Calculated properties

We ran mBEEF on cubic Sn$_{2}$Zn (space group Fm$\bar{3}$m, cubic) and found that its volume is 24.7 Å³/atom.

We ran PET-MAD-S 1.6 (machine-learned potential) on monoclinic NbW$_{2}$Ta$_{2}$ (space group C2/m, monoclinic) and found that its volume is 17.1 Å³/atom.

When cubic ordered GaSb$_{0.875}$As$_{0.125}$ (space group F$\bar{4}$3m, cubic) is calculated with DFT (r2SCAN), the calculated band gap is 0.00 eV.

When trigonal Al$_{2}$LuSi$_{2}$ (space group P$\bar{3}$m1, trigonal) is calculated with PBEsol+D3, the volume is 18.6 Å³/atom.

We ran hybrid DFT (HSE06) on rhombohedral PtPdH$_{6}$ (space group R$\bar{3}$, rhombohedral) and found that its energy of formation is 0.06 eV/atom.

When cubic CoCaLiH$_{6}$ (space group F$\bar{4}$3m, cubic) (+1% isotropic strain within the (110) plane) is calculated with DFT (r2SCAN), the lowest optical phonon at the zone centre (negative if imaginary) is 161.0 cm⁻¹, the mean electronic relative permittivity is 3.940 and the long-wavelength refractive index (mean over directions) is 1.985.

When rhombohedral Al$_{2}$In$_{3}$P$_{3}$Sb$_{2}$ (space group R3m, rhombohedral) is calculated with PET-OMat-S+D3(BJ) (machine-learned potential), the bulk modulus is 58 GPa.

We ran PET-OMat-S (machine-learned potential) on trigonal InLiTe$_{2}$ (space group P$\bar{3}$m1, trigonal) and found that its volume is 28.0 Å³/atom.

We ran hybrid DFT (HSE06) on monoclinic GaAl$_{2}$MoSc$_{2}$ (space group C2/m, monoclinic) and found that its lowest optical phonon at the zone centre (negative if imaginary) is 129.8 cm⁻¹.

We ran PET-OMAD-S+D3(BJ) (machine-learned potential) on trigonal HfSSe (space group P3m1, trigonal) (-1% isotropic strain within the (0001) plane) and found that its lowest optical phonon at the zone centre (negative if imaginary) is 21.72 cm⁻¹.

We ran vdW-DF-C09 on SrLa2Al2 (space group Cmmm) and found that its energy of formation is -0.22 eV/atom.

When MnGa (space group P213) (at 5 GPa) is calculated with DFT (PBEsol), the volume is 12.5 Å³/atom.

When hexagonal Al$_{2}$NiAuTi$_{2}$ (space group P$\bar{6}$m2, hexagonal) is calculated with LAK, the calculated band gap is 0.00 eV.

When rhombohedral WLu$_{6}$S$_{12}$ (space group R$\bar{3}$, rhombohedral) is calculated with r2SCAN+SOC, the hole mass (harmonic mean over directions) is 0.504 m_e.

We ran DFT (PBEsol) on rhombohedral TiLa$_{2}$PbO$_{6}$ (space group R$\bar{3}$, rhombohedral) and found that its static permittivity is 81.3.

We ran DFT (r2SCAN) on orthorhombic Ga$_{2}$GeO$_{5}$ (space group Cmcm, orthorhombic) and found that its energy of formation is -1.93 eV/atom.

When tetragonal CuRhNb (space group I4mm, tetragonal) is calculated with OFR2, the energy of formation is -0.23 eV/atom.

We ran HSE06+D3(BJ) on tetragonal MoSbBi (space group I4/mmm, tetragonal) (+1.5% isotropic strain within the (001) plane) and found that its calculated band gap is 0.00 eV.

We ran DFT (LDA) on hexagonal SnNi$_{2}$Zr (space group P6$_{3}$/mmc, hexagonal) and found that its calculated band gap is 0.00 eV. As measured, SnNi2Zr (Heusler, Fm-3m) has a band gap of 0 eV (a metal, no gap).

When cubic In$_{2}$Au (space group Fm$\bar{3}$m, cubic) is calculated with PBEsol+D3, the density of states within about 0.2 eV of the Fermi level is 0.329 states/eV per atom and the mean Fermi velocity is 11.94 10⁵ m/s.

We ran HSE06+D3 on rhombohedral P (space group R$\bar{3}$m, rhombohedral) (pressurized to 4 GPa) and found that its calculated smallest direct gap is 2.393 eV. When P (black phosphorus (orthorhombic), Cmce) at ambient pressure is measured, the band gap is 0.33 eV (4.4 K, scanning tunneling spectroscopy).

We ran rVV10 on LaBiO2I2 (space group P4mm) (remark: without LO-TO splitting) and found that its top optical phonon is 423 cm-1.

When LiIO3 (space group P63) (+1.6% biaxial strain in the (0001) plane) is calculated with DFT (PBEsol), the volume is 13.1 Å³/atom. In experiments on unstrained LiIO3 (P63), the volume is 13.44 Å³/atom (diffraction).

When orthorhombic N$_{2}$O (space group Pnma, orthorhombic) is calculated with HSE06+D3, the calculated smallest direct gap is 7.727 eV.